{"formula": "TiNbCo6", "sg": "P4/mmm", "xc": "PET-OMat-S (machine-learned potential)", "single-crystal elastic constant C44 [GPa]": 150.4, "Poisson's ratio (Voigt–Reuss–Hill average)": 0.280, "longitudinal acoustic velocity (polycrystalline average) [km/s]": 6.206, "speed of sound (shear waves, polycrystal) [km/s]": 3.431, "θD from the mean sound velocity [K]": 500.5}
{"formula": "BaNaAl8", "sg": "C2/m", "case": "at the lattice parameters of BaSrAl8", "xc": "PBE", "average nearest-neighbor distance [Å]": 2.819, "mean distance between the sodium site and the 16 closest atoms [Å]": 3.527}
{"formula": "Nb3WO8", "sg": "P2/m", "case": "under biaxial strain of +2% in the (001) plane", "xc": "SCAN", "density of states within about 0.4 eV of the Fermi energy [states/eV per atom]": 0.441}
{"formula": "cadmoselite (CdSe)", "xc": "PET-OMat-S (machine-learned potential)", "wavenumber of the lowest-lying optical phonon at the Brillouin zone centre (negative if imaginary) [cm^-1]": 37.30}
{"formula": "Zn2HfSnO6", "sg": "R3", "xc": "HSE06@PBE", "theoretical band gap Eg [eV]": 4.5}
{"formula": "o-LiMnO2", "case": "under biaxial strain of +0.5% in the (010) plane", "xc": "r2SCAN", "largest single-site spin moment (m_max) [Bohr magnetons]": 3.607, "E_strain [meV/atom]": 0.384, "mean in-plane stress σ∥ (positive = tensile) [GPa]": 1.540, "experimental value": "LiMnO2 (Pmmn): ordered moment = 3.69 μB (for Mn, at 11 K, by neutron diffraction, on a powder)"}
{"formula": "ordered W0.5Mo0.5Se2", "sg": "P-6m2", "case": "under biaxial strain of +3% in the (0001) plane", "xc": "PBE+D3(BJ)", "a-axis lattice constant [Å]": 3.378, "c-axis length [Å]": 12.61, "theoretical density [g cm⁻³]": 7.937, "average nearest-neighbor distance [Å]": 2.552, "minimum first-shell distance around Mo [Å]": 2.549, "longest Mo bond length in the first coordination shell [Å]": 2.549}
{"formula": "alpha-quartz SiO2", "sg": "P3221", "case": "+1% uniaxial strain along [11-20]", "xc": "non-SCC DFTB (tight binding)", "E_strain [meV/atom]": 0.241, "applied uniaxial stress (σ > 0 for tension) [GPa]": 0.632}